Calculated properties

We ran MACE-MPA-0+D3(BJ) (machine-learned potential) on Mo2S2SeTe in P3m1 and found that its lowest zone-centre optic mode frequency (negative when imaginary) is 20.02 1/cm.
We ran DFT-PBEsol on La$_{2}$PdNiSb$_{2}$ in P$\bar{6}$m2 and found that its mean atomic volume is 23.8 A^3/atom.
When ordered CdS$_{0.5}$Te$_{0.5}$ in R3m (R3m site ordering, fraction of unlike pairs = 12%) is calculated with DFT-HSE06, the total energy with respect to the R3m configuration with 25% unlike-atom pairs is -1.767 meV atom⁻¹.
We ran DFT-r2SCAN on In$_{2}$CoAu$_{3}$Sn$_{3}$ in P3m1 (keeping the In$_{2}$AgAu$_{3}$Sn$_{3}$ lattice) (remark: doubtful) and found that its spin polarization near the Fermi level is -42.65 %.
When TeSe$_{2}$ in P4$_{1}$2$_{1}$2 is calculated with optPBE-vdW, the median optical transition energy E$_{med}$ is 2.247 eV.
We ran SevenNet-l3i5 (machine-learned potential) on PuAl2 in P6/mmm (remark: not the ground state) and found that its E$_{form}$ is -0.36 eV per atom. In experiments on PuAl2 (Fd-3m), the formation enthalpy is -142.3 kJ/mol (solution calorimetry).
When ZrNb$_{3}$O$_{6}$ in R$\bar{3}$ is calculated with DFT-PBEsol, the computed minimum direct band gap is 1.165 eV.
We ran optB88-vdW on C$_{10}$H$_{18}$Br$_{2}$N$_{4}$S$_{2}$Sn in P$\bar{1}$ (remark: doubtful: the cell's symmetry or starting geometry may have kept it from a lower structure) and found that its reciprocal of the direction-averaged inverse hole effective mass is 3.798 m0.
When Na$_{2}$ThAs$_{2}$ in P$\bar{3}$m1 is calculated with MACE-MPA-0 (machine-learned potential), the E$_{form}$ is -0.82 eV per atom.
When C8H18N2Te4 in C2/m (at 2 GPa) is calculated with r2SCAN+D3(BJ), the crystal density is 3.060 g/cm^3, the average distance from each atom to its closest neighbor is 1.225 Å, the shortest bond length from C to its first coordination sphere is 1.085 Å, the maximum distance from C to its first-shell neighbors is 1.488 Å and the relative volume variation is -19.89 %.
When GeSi$_{5}$ in C222 (under biaxial strain of +3% in the (001) plane) is calculated with rSCAN (remark: doubtful: the gap is so narrow that the bands may be inverted), the effective mass of electrons is 0.27 m0.
We ran DFT-r2SCAN on PtCo$_{5}$Al$_{6}$ in Cmmm (at 2 GPa) and found that its net spin moment is 0.20 μB/atom.
We ran DFT-r2SCAN on MnIr$_{8}$ in I4/mmm and found that its mean atomic volume is 14.1 A^3/atom.
When CaRuPb$_{2}$O$_{6}$ in R3 (R3 site ordering, fraction of unlike pairs = 71%) is calculated with PBEsol+DMFT, the largest long-lived d-shell local moment in the paramagnetic state is 1.820 Bohr magnetons and the maximum instantaneous local moment of a d shell is 2.325 Bohr magnetons.
When WC-type ZrTe is calculated with r2SCAN-L, the electronic density of states near the Fermi level (within about 0.2 eV) is 0.161 states/eV per atom and the mean Fermi velocity ⟨v$_{F}$⟩ is 2.600 10⁵ m/s.
We ran DFT-PBEsol on Au$_{2}$ZnSiS$_{2}$Te$_{2}$ in C2 and found that its median optical transition energy E$_{med}$ is 3.646 eV.
When CrFe$_{3}$ in P6$_{3}$/mmc is calculated with DFT-PBEsol, the crystal density is 8.969 g/cm^3, the average distance from each atom to its closest neighbor is 2.412 Å, the lattice constant a is 4.897 Å, the lattice parameter c is 3.914 Å and the ⟨d⟩ from the Fe site to its 12 NNs is 2.431 Å.
When BaFeSb$_{2}$O$_{6}$ in R3 is calculated with PBEsol+DMFT, the largest long-lived d-shell local moment in the paramagnetic state is 3.821 Bohr magnetons and the maximum instantaneous local moment of a d shell is 3.849 Bohr magnetons.
We ran HSE06+D3 on ordered In$_{0.25}$Al$_{0.75}$S in P6$_{3}$mc ((0001) biaxial strain, ε$_{∥}$ = +3%, ε$_{⊥}$ = 0) and found that its average distance from each atom to its closest neighbor is 2.390 Å, its shortest bond length from Al to its first coordination sphere is 2.354 Å and its maximum distance from Al to its first-shell neighbors is 2.577 Å.
When Li$_{2}$PbF$_{6}$ in P321 is calculated with DFT-r2SCAN, the mean atomic volume is 11.8 A^3/atom.
We ran TASK on SrCo$_{2}$Ga$_{5}$ in Immm and found that its electronic density of states near the Fermi level (within about 0.2 eV) is 0.522 states/eV per atom.
When 1T-ZrTe$_{2}$ (uniaxially strained by +2% along [11$\bar{2}$0]) is calculated with rev-vdW-DF2, the mean atomic volume is 30.2 A^3/atom.
We ran DFT-PBEsol on HfZr$_{2}$PdNi$_{3}$Sb$_{4}$ in Pm and found that its mean atomic volume is 18.8 A^3/atom.
When Ti$_{2}$MoGe$_{6}$ in C222 ((001) biaxial strain, ε$_{∥}$ = +1%, ε$_{⊥}$ = 0) is calculated with DFT-PBEsol, the electronic density of states near the Fermi level (within about 0.2 eV) is 0.338 states/eV per atom, the strain energy per atom is 3.224 meV atom⁻¹ and the average in-plane stress (σ$_{xx}$ + σ$_{yy}$)/2 (tensile > 0) is 3.271 GPa.
We ran DFT-PBEsol on BaMn$_{2}$Ge$_{2}$ in I4/mmm (under biaxial strain of +2% in the (001) plane) and found that its relative change in the (001) interplanar spacing is -2.875 %.
When Rb2BaSn2Se4 in C2/m is calculated with DFT-HSE06, the mean atomic volume is 35.3 A^3/atom.
We ran r2SCAN+rVV10 on 2H-WSe$_{2}$ and found that its computed electronic band gap is 1.12 eV. Experiment gives it a band gap of 1.2 eV (2H).
When GeSe$_{3}$ in P2$_{1}$/m is calculated with MS2 (remark: doubtful: it includes the strain energy of another functional's geometry), the E$_{form}$ is -0.01 eV per atom.
When ZnCd$_{3}$STe$_{3}$ in P3m1 is calculated with N12, the E$_{form}$ is -0.34 eV per atom.
We ran DFT-HSE06 on MgY$_{2}$ in I4/mmm and found that its electronic density of states near the Fermi level (within about 0.2 eV) is 0.732 states/eV per atom, its mean Fermi velocity ⟨v$_{F}$⟩ is 2.879 10⁵ m/s, its Voigt–Reuss–Hill shear modulus is 33.29 GPa, its E$_{Hill}$ is 79.30 GPa, its elastic stiffness c11 is 74.51 GPa and its elastic stiffness c12 is 28.92 GPa.
When MgPbSSe in P$\bar{6}$m2 is calculated with DFT-PBEsol, the mean atomic volume is 23.0 A^3/atom.
When LaAuSe in P4/nmm is calculated with sX-LDA (remark: doubtful: the gap is so narrow that the bands may be crossed or inverted), the computed minimum direct band gap is 1.527 eV.